Computed values

Formula, Symmetry, System, Theory, Remark, Result, measured
Ag2Cu3, R-3m, -, MACE-MPA-0 (machine-learned potential), -, mean atomic volume 16 Å3/atom, -
L10 VIr, P4/mmm, -, PBEsol+DMFT, -, largest local d moment surviving at long times in the paramagnet 0.309 μB; largest instantaneous d-shell magnetic moment 1.868 μB; QP mass enhancement 1.268, -
Li2PRb, R-3m, -, WC, -, heat of formation -0.6 eV per atom, -
Cl4MoOTl, C2, +1.5% biaxial strain in the (100) plane, rVV10, without LO-TO splitting, highest-frequency Γ mode without LO–TO splitting 853 cm^-1, -
Lu2Hf2O7 (lutetium hafnate), C2/m, -, PBEsol, -, reciprocal of the direction-averaged inverse hole effective mass 1.651 mₑ; arithmetic mean of the Voigt and Reuss shear moduli 26.85 GPa; Young's modulus E in the Hill approximation 74.76 GPa; VRH Poisson's ratio 0.392; polycrystalline longitudinal sound velocity 4.354 km s⁻¹, -
GeInNi, F-43m, -, LAK, -, mean atomic volume 18 Å3/atom, -
Al2AsSb, P3m1, at 1.5 GPa, SCAN, -, calculated band gap 0.7 eV, -
Mg2CuAlSe4, I-42m, "+3% biaxial strain in the (100) plane, other dimensions held", r²SCAN, without LO-TO splitting, highest-frequency Γ mode without LO–TO splitting 331 cm^-1, -
AsIn7N2P4, R3m, -2.25% uniaxial strain along [11-20], HSE06, -, calculated band gap 0.3 eV, -
NiWO4, P2/c, +0.75% biaxial strain in the (010) plane, SCAN+rVV10, not the ground state, maximum spin magnetic moment on a single atom 1.693 μB, "NiWO4 (P2/c): ordered moment 2.25 μB (for Ni, by neutron diffraction, on a single crystal)"
CdO6SeSn, P312, -, LDA, -, mean atomic volume 12 Å3/atom, -
BiGaGe2Te5, Cm, -, vdW-DF2, doubtful, electron band mass 0.56 mₑ, -
BrI5K2Mn, I4mm, -, PET-OMat-S (machine-learned potential), -, lowest optical phonon frequency at Γ (imaginary shown as negative) -27.78 cm^-1, -
Hf3SSe4Te, P3m1, +1% uniaxial strain along [11-20], r²SCAN+D3(BJ), -, mean density of states in a window of roughly ±0.2 eV centred on E_F 0.143 states/eV per atom; E_strain 0.900 meV/atom; stress along the uniaxial loading direction (positive for tension) 1.113 GPa, -
InV2, I4/mmm, -3% biaxial strain in the (001) plane, r²SCAN, -, mean atomic volume 15 Å3/atom, -
InGa5P3As3, P3m1, -, WC, -, reciprocal of the direction-averaged inverse hole effective mass 0.157 mₑ, -